Computed values

Calculations on CdZnS2 [P-4m2] (at 0.5 GPa) with PBEsol+D3(BJ)+SOC yield an electron band mass of 0.14 mₑ.

Calculations on the aluminum scandium indium nitride AlScIn2N4 [R3m, #160] with vdW-DF-cx (remark: doubtful) yield an electron band mass of 0.34 mₑ.

Calculations on GaB2N2P [P3m1, #156] (on the lattice of AlB2N2P) with r2SCAN+SOC yield an electron band mass of 0.41 mₑ.

With GLLB-SC, we obtain for SrBaNBr [P2/m, #10] (remark: doubtful) an electron band mass of 0.57 mₑ.

Calculations on ZnTe [F-43m] (-0.5% biaxial strain in the (001) plane) with LDA yield an electron band mass of 0.09 mₑ. Measurements on unstrained ZnTe (F-43m) find an electron mass of 0.13 m_e.

Calculations on TiSiC2 [P3m1, #156] (-2% uniaxial strain along [0001]) with GGA-PBEsol yield an electron band mass of 0.25 mₑ.

With GGA-PBE, we obtain for cubic BAs an electron band mass of 0.29 mₑ.

Calculations on ordered Si0.5Ge0.5O2 [Cmmm, #65] with GGA-PBEsol yield an electron band mass of 0.34 mₑ.

Calculations on zinc-blende BeSe [F-43m, #216] (-2.25% biaxial strain in the (001) plane, other dimensions held) with GGA-PBEsol yield an electron band mass of 0.33 mₑ.

Calculations on MgPb2Se2Te [I4/mmm, #139] with SCAN yield an electron band mass of 0.19 mₑ.

Calculations on ordered Ge0.25Si0.75 [P3m1, #156] (-1.5% uniaxial strain along [0001], other dimensions held) with SCAN yield an electron band mass of 0.28 mₑ.

With r²SCAN, we obtain for BaCO3 [R3m, #160] (+4.5% uniaxial strain along [0001], other dimensions held) an electron band mass of 0.88 mₑ.

With GGA-PBEsol, we obtain for ZnMgSSe [P3m1, #156] (at 3 GPa) an electron band mass of 0.18 mₑ.

With GGA-PBE, we obtain for B2NP [P-4m2, #115] an electron band mass of 0.30 mₑ.

With revPBE, we obtain for ordered PbS0.5Se0.5 [P3m1, #156] an electron band mass of 0.19 mₑ.

With LDA (VWN), we obtain for fluorite-type BaF2 (at 2.5 GPa) an electron band mass of 0.48 mₑ.